Simulation summary

Hg4Se3S (Amm2), at 1 GPa | DFT (PBEsol) (remark: without LO-TO splitting) | highest-frequency Γ mode without LO–TO splitting: 247 1/cm
Zn2C (P6_3/mmc) | r2SCAN meta-GGA (remark: without LO-TO splitting) | highest-frequency Γ mode without LO–TO splitting: 450 1/cm
rock-salt BaO, (001) biaxial strain, ε = +1.2% | r2SCAN meta-GGA (remark: without LO-TO splitting) | highest-frequency Γ mode without LO–TO splitting: 130 1/cm [observed: unstrained BaO (Fm-3m): highest zone-centre phonon 146 cm⁻¹ (infrared TO mode)]
Al5P4As (I-4m2), under uniaxial strain of -3.6% in the [100] direction | DFT (PBEsol) (remark: without LO-TO splitting) | highest-frequency Γ mode without LO–TO splitting: 481 1/cm
AgCNS (Pnnm), -0.75% biaxial strain in the (001) plane | r2SCAN meta-GGA (remark: without LO-TO splitting) | highest-frequency Γ mode without LO–TO splitting: 2177 1/cm [observed: unstrained AgCNS (C2/c): highest zone-centre phonon 2150 cm⁻¹ (powder, Raman)]
FeNb5 (P4/mmm), (001) biaxial strain, ε = +1.6% | HSE06 hybrid DFT (remark: without LO-TO splitting) | highest-frequency Γ mode without LO–TO splitting: 229 1/cm
SnZrBa2O6 (I4/m) | PET-OMAD-S (machine-learned potential) (remark: without LO-TO splitting) | highest-frequency Γ mode without LO–TO splitting: 753 1/cm
Fr5HF4 (I4/m) | PET-MAD-S 1.6 (machine-learned potential) (remark: without LO-TO splitting) | highest-frequency Γ mode without LO–TO splitting: 317 1/cm